LiSrN in P42/mmc, no. 131, neutral V_{N}, 24-atom cell, from the pure elements by PBE+D3 (remark: doubtful: it includes the strain energy of another functional's geometry) => formation energy 2.55 eV
gray antimony (Sb), (0001) facet, 7.4 Å film by GGA-PBEsol => surface energy 0.27 J/m²
Au3Cu(111) surface in Pm-3m, no. 221, 4.6 Å film by EAM (force field) => surface energy 1.28 J/m²
cubic perovskite BaSnO3, Sb_{Sn}, 1 in 8 by r²SCAN => theoretical widest band gap in the vicinity of the Fermi level 0.668 eV, theoretical electronic gap between occupied and empty levels 0.000 eV; vs expt.: undoped BaSnO3 (perovskite, Pm-3m): band gap = 3.1 eV
monoclinic Ga2S3 in Cc, no. 9 by HSE06@PBE => theoretical widest band gap in the vicinity of the Fermi level 2.597 eV, theoretical electronic gap between occupied and empty levels 2.597 eV; vs expt.: optical gap = 3.44 eV (α, monoclinic)
Pt10Tl2AsP in Pmmm, no. 47, neutral Pt_{i}, 28-atom cell by LDA => DOS near E_F (about ±0.4 eV) 0.359 states/eV per atom
Zr3TiPt4Si4 in Pm, no. 6, Pd_{Pt} (site 4 of 4), 1 in 8 by r²SCAN => a-axis lattice constant 6.569 angstrom, cell length b 3.881 angstrom, length of lattice vector c 7.516 angstrom, average bond length at the dopant site (12 nearest neighbors) 2.813 angstrom, relative variation of the volume per atom 0.006 %
B2 FeRh in Pm-3m, (110) surface, 10.5 Å film by GGA-PBEsol => magnetic moment 2.11 Bohr magnetons per atom
rock-salt ZrN(001) surface, 13.7 Å film by LDA => DOS near E_F (about ±0.2 eV) 0.308 states/eV per atom
ThS in Fm-3m by GGA-PBEsol (remark: doubtful) => mean Fermi velocity ⟨v_F⟩ 5.523 10⁵ m/s
Li4BaN2(110) surface in I41/amd, no. 141, 6.8 Å film by GGA-PBE => valence band maximum below the vacuum level 1.85 eV
BaPbNb2O6 in Fm-3m, no. 225, neutral Ba_{i}, 30-atom cell, from the pure elements by r²SCAN (remark: doubtful: it includes the strain energy of another functional's geometry) => formation energy 7.49 eV
BaSrTi2O6 in I4mm, no. 107 by PBE0 => theoretical widest band gap in the vicinity of the Fermi level 4.113 eV, theoretical electronic gap between occupied and empty levels 4.113 eV; vs expt.: Ba0.5Sr0.5TiO3 (alloy, Pm-3m): optical gap = 3.2 eV (film, spin-coated at 8000 rpm on Si(100), annealed 850 C, reflectance Tauc plot)
MgZnO2 in Pmma, Al substituting for Zn, 1 in 8 by PBE+D3(BJ) (remark: doubtful) => substitutional energy -2.34 eV
Ga2Al3As4Sb(11-20) surface in R3m, no. 160, 8.3 Å film by GGA-PBE => CBM depth below vacuum 4.08 eV
diamond cubic Si by PET-MAD-S 1.6 (machine-learned potential) => volume 20.2 Å³ per atom; vs expt.: volume = 20.02 Å³/atom (298 K, diffraction)
PtPd3Ni2Si3 in Amm2, no. 38 by MACE-MPA-0 (machine-learned potential) => volume 13.4 Å³ per atom
Ge3C(11-20) surface in R3m, no. 160, 7.2 Å film by GGA-PBE => DOS near E_F (about ±0.2 eV) 0.232 states/eV per atom
NbCo3 in P63/mmc, (0001) surface, 8.3 Å film by WC => DOS near E_F (about ±0.2 eV) 1.768 states/eV per atom
TaAsBr in R3m, sheet, 1 layer by LDA (remark: doubtful: it includes the strain energy of another functional's geometry) => ΔH_f -0.42 eV/atom
rock-salt LaTe in Fm-3m, (001) surface, 6.4 Å film by GGA-PBEsol => mean distance to the closest neighbouring atom 3.187 angstrom, film thickness (nucleus to nucleus) 3.773 angstrom, shortest nearest-neighbor distance 3.187 angstrom
β-V2O5 in P21/m, no. 11, freestanding sheet, 2 layers by PET-MAD-S 1.6+D3(BJ) (machine-learned potential) => cleaving energy 0.35 J/m²
SnS2(110) surface in I-42d, no. 122, 10.9 Å film by GGA-PBE => CBM depth below vacuum 5.08 eV; vs expt.: SnS2 (P-3m1): electron affinity = 4.16 eV (single crystal, 300 K, slight surface contamination, possible band bending, XPS and IPES)
CaHfSi2(010) surface in Amm2, no. 38, 8.0 Å film by GGA-PBEsol => workfunction 3.20 eV